B₃InP₄ in P4̄3m by GGA-PBE => volume 15.0 Å³ per atom
rutile O₂Sn, (001)-plane biaxial strain: -2% by GGA-PBEsol => volume 11.9 Å³ per atom [experimental value: unstrained O2Sn (P42/mnm): volume = 11.91 Å³/atom (diffraction)]
lonsdaleite (C) by GGA-PBEsol => volume 5.6 Å³ per atom [experimental value: volume = 5.56 Å³/atom (diffraction)]
NiAl2 in P-3m1 by EAM (force field) (remark: doubtful: it relaxed to a cell whose proportions differ from the given one's by over 8%) => volume 14.8 Å³ per atom